Computed values

At the r²SCAN+U level, LiCo2O4 (110) (Imma, No. 74) (on: anion) shows a ΔE_H* (anion site) of -2.06 eV.
At the DFT (r2SCAN) level, MoNi20Zn2B6 (Fm-3m) shows a mass per unit volume of 8.60 g/cm³, a decomposition energy (negative if stable) of 3 meV atom⁻¹, a cohesive energy of the solid of 5.04 eV per atom and a total DOS at the Fermi energy of 0.49 per eV per atom.
According to DFT (r2SCAN), Co2TaAl (111) (Fm-3m, No. 225) has an E_surf of 3.11 J/m².
In experiments on CuAs2O4 (P42/mbc), the saturation moment per atom is 0.15 μB (tetragonal trippkeite (schafarzikite type), 1.85 K, SQUID magnetization). According to r²SCAN+U, trippkeite copper(II) metaarsenite (remark: the magnetic order is undecided) has a maximum local magnetic moment of 0.72 Bohr magnetons, a saturation magnetization of 0.11 T and an energy of the lowest non-ferromagnetic order relative to the ferromagnetic state of 0.0 meV per magnetic atom.
At the hybrid DFT (HSE06) level, ordered Hf0.5Zr0.5O2 (P2_1, No. 4) shows a calculated band gap E_g of 5.70 eV.
According to r²SCAN+rVV10, half-Heusler ZrPtSn has a bulk elastic modulus of 151 GPa.
At the DFT (r2SCAN) level, Th2Tc3CoSi4 (Ccce) shows a net spin moment of 0.00 μ_B/atom.
According to r²SCAN+rVV10, Zn4GaSbSe8 (P-4) has an atomic volume of 24.1 Å3/atom.